At the PBEsol level, In2Ga2NSb3 (R-3m, no. 166) shows an E_form of 0.2 eV/atom. According to PBEsol, Y2O (I41/amd) has a density of states within about 0.2 eV of the Fermi energy of 0.689 states/eV per atom. According to HSE06, SrTa2O6 (P-31m, no. 162) has an average volume per atom of 15 Å³/atom. Experimentally, SrTa2O6 (Pnma) has a volume of 13.12 Å³/atom (diffraction). At the PET-OMat-S (machine-learned potential) level, TaMnPt6 (P4/mmm, no. 123) shows a bulk modulus B0 of 225 GPa. According to HSE06, CoCN2 (P63/mmc, no. 194) has an E_form of 0.3 eV/atom. At the SCAN+rVV10 level, Sc4BSb2 (I4/mmm, no. 139) shows an E_form of -0.8 eV/atom. At the vdW-DF-cx level, Ti5Pt3Ni2Ge5 (C2) shows a computed E_gap of 0.7 eV. According to r2SCAN+D3(BJ), Ge2H2Cl4 (P21/c, no. 14) (remark: doubtful) has a hole conductivity effective mass (directional harmonic mean) of 2.611 m₀. According to PBEsol, HgBe2Te3 (Imm2, no. 44) has a density ρ of 6.514 g cm⁻³, a ⟨dNN⟩ of 2.488 Å, a unit cell dimension a of 4.131 Å, a b lattice parameter of 12.45 Å, a lattice constant c of 5.965 Å and an average Be-site bond length (4 nearest neighbors) of 2.447 Å. According to PBEsol, Ba2CdWO6 (Fm-3m, no. 225) (in the Ba2ZnWO6 lattice) has a computed Eg^dir of 3.173 eV. According to MACE-MPA-0 (machine-learned potential), CuSe (C2/m, no. 12) has an average volume per atom of 19 Å³/atom. In the lab, CuSe (P63/mmc) shows a volume of 19.31 Å³/atom (diffraction). At the MACE-MPA-0 (machine-learned potential) level, CdSn5Te6 (C2/m) shows an average volume per atom of 32 Å³/atom. According to r2SCAN, full-Heusler VCo2Ga has a total magnetic moment per atom of 0.5 Bohr magnetons per atom. Experiment gives it a saturation moment per atom of 0.48 μB (L2_1 Heusler). According to HSE06, SrAu2Ga2 (P4/nmm, no. 129) (at a pressure of 1 GPa) has a density of states within about 0.2 eV of the Fermi energy of 0.372 states/eV per atom. At the r2SCAN level, Ba2HfTaO6 (P4/mmm, no. 123) ((110) biaxial strain, ε∥ = +2%, ε⊥ = 0) shows a ⟨dNN⟩ of 2.245 Å, a shortest O–neighbor distance in the first coordination shell of 2.030 Å and a longest O–X distance (X = first-shell neighbor) of 2.135 Å. According to PBEsol, Zn2Si (Fm-3m, no. 225) has an average volume per atom of 16 Å³/atom.